First-principles data

| crystal | space group | case | experiment | functional | volume [Å3/atom] |
|---|---|---|---|---|---|
| LaLiO2 | R-3m, rhombohedral | - | - | PBEsol | 17.5 |
| hcp cadmium | P6_3/mmc, hexagonal | at 1.5 GPa | Cd (P63/mmc) at ambient pressure: volume = 21.59 Å³/atom (diffraction) | r2SCAN+SOC | 21.3 |
| Li2GeSe3 | Imm2, orthorhombic | +2% biaxial strain in the (001) plane | - | PET-MAD-S 1.6+D3(BJ) (machine-learned potential) | 23.4 |
| ZrWIr6 | P-6m2, hexagonal | - | - | PET-OMat-S (machine-learned potential) | 15.2 |
| Hf2TiTe6 | P-3m1, trigonal | - | - | r2SCAN+rVV10+SOC | 29.5 |
| CuSnF6 | P-1, triclinic | -4.5% uniaxial strain along [010] | unstrained CuSnF6 (P-1): volume = 13.44 Å³/atom (diffraction) | PBEsol | 13.1 |
| ordered Sn0.25Si0.75 | Cmcm, orthorhombic | - | - | PET-OMat-S (machine-learned potential) | 23.8 |
| MgLa3O | Pm-3m | - | - | SG4 | 25.7 |
| ordered Mg0.25Hg0.75Se0.5Te0.5 | Cmm2, orthorhombic | - | - | vdW-DF3-opt1 | 31.5 |
| GaAlNSb | P3m1 | - | - | HSE06 | 17.7 |
| silver fluoride (AgF) | P6_3/mmc, hexagonal | +2.4% biaxial strain in the (0001) plane | unstrained AgF (Fm-3m): volume = 14.89 Å³/atom (diffraction) | LAK | 15.4 |
| YPdHgGe2 | F222, orthorhombic | - | - | PBEsol | 19.3 |